| Crystal | Symmetry | System | Theory | Result | expt. |
|---|---|---|---|---|---|
| YPb₃ | Pm-3m | - | r²SCAN | arithmetic mean of the Voigt and Reuss shear moduli 9.45 GPa; aggregate Young's modulus Y (VRH) 26.79 GPa; c11 58.26 GPa; c12 52.66 GPa; c44 19.99 GPa; ν (Hill average) 0.418 | - |
| trilithium arsenide | Fm-3m | - | GGA-PBE | mean atomic volume 14.4 Å³ per atom | Li3As (P63/mmc): volume = 16.27 Å³/atom (diffraction) |
| manganous chloride | - | ultrathin sheet, keeping the MgCl₂ lattice | WC | E_vac − E_CBM 4.43 eV | - |
| ferroelectric lithium metaniobate | - | P = 6 GPa | GGA-PBE | wavenumber of the lowest-lying optical phonon at the Brillouin zone centre (negative if imaginary) 156.7 cm⁻¹ | - |